ordered Ga0.5Al0.5As (Cm), +2% biaxial strain parallel to (001) by PBEsol → volume per atom 24 Å³ per atom
GeO3Ti (Amm2) by MACE-MPA-0 (machine-learned potential) → volume per atom 13 Å³ per atom
Al8AsP3Sb4 (R3m), +3% uniaxial strain along [11-20] by SevenNet-0 (machine-learned potential) → volume per atom 26 Å³ per atom
BaCaSb4O12 (P-31m) by PBEsol → volume per atom 15 Å³ per atom
Br2Cs2I4Sn (Imm2), uniaxially strained by +1.6% along [001] by PET-OMAD-S (machine-learned potential) → volume per atom 41 Å³ per atom
AgCuNiSn (F-43m), +0.5% biaxial strain in the (001) plane by PET-MAD-S 1.6 (machine-learned potential) → volume per atom 15 Å³ per atom
h-BN (P63/mmc) by rev-vdW-DF2 → volume per atom 9 Å³ per atom; vs observed: volume 9.04 Å³/atom (diffraction)
ordered SrHf0.5Ti0.5O3 (Amm2), -2.4% biaxial strain parallel to (010) by PBEsol → volume per atom 13 Å³ per atom
RuCoNi2Si8 (P4mm), -0.5% biaxial strain in the (001) plane by PBE → volume per atom 14 Å³ per atom
ordered HgS0.5Se0.5 (P3m1), -2% biaxial strain parallel to (0001) by LDA → volume per atom 26 Å³ per atom
CuMgO8W2 (P2) by SevenNet-0 (machine-learned potential) → volume per atom 11 Å³ per atom
B1 InN by SCAN → volume per atom 13 Å³ per atom; vs observed: InN (P63mc): volume 15.39 Å³/atom (diffraction)
ordered Hg0.25Zn0.75S0.5Te0.5 (P3m1), -0.5% biaxial strain parallel to (0001) by PET-OMAD-S (machine-learned potential) → volume per atom 25 Å³ per atom
CdHgZnTe3 (Imm2) by Stillinger-Weber (force field) → volume per atom 32 Å³ per atom
Al3AsNP (P3m1) by RPBE → volume per atom 18 Å³ per atom
As5In6N (P31m), -2.4% biaxial strain parallel to (0001) by PET-OMat-S+D3(BJ) (machine-learned potential) → volume per atom 25 Å³ per atom
ordered MnSe0.5Te0.5 (P-6m2), +1.2% biaxial strain parallel to (0001) by PET-OMat-S (machine-learned potential) → volume per atom 22 Å³ per atom
ordered InGa0.5Al0.5O3 (Cm) by PBEsol → volume per atom 12 Å³ per atom
WGeSi (Pm), -2% biaxial strain in the (001) plane by PBE → volume per atom 14 Å³ per atom
ordered Ba0.5Sr0.5ZnOS (Amm2), -1.5% biaxial strain parallel to (001) by PET-OMat-S+D3(BJ) (machine-learned potential) → volume per atom 18 Å³ per atom
Se (P3121), uniaxially strained by +2% along [0001] by PET-OMat-S+D3(BJ) (machine-learned potential) → volume per atom 25 Å³ per atom; vs observed: unstrained Se (P3221): volume 27.10 Å³/atom (diffraction)
Ta2W3 (C2/m) by PBE → volume per atom 17 Å³ per atom
CuRu (P-6m2) by PBE → volume per atom 13 Å³ per atom
Mg2O3Zn (P-3m1), uniaxially strained by +2% along [0001] by SevenNet-0 (machine-learned potential) → volume per atom 10 Å³ per atom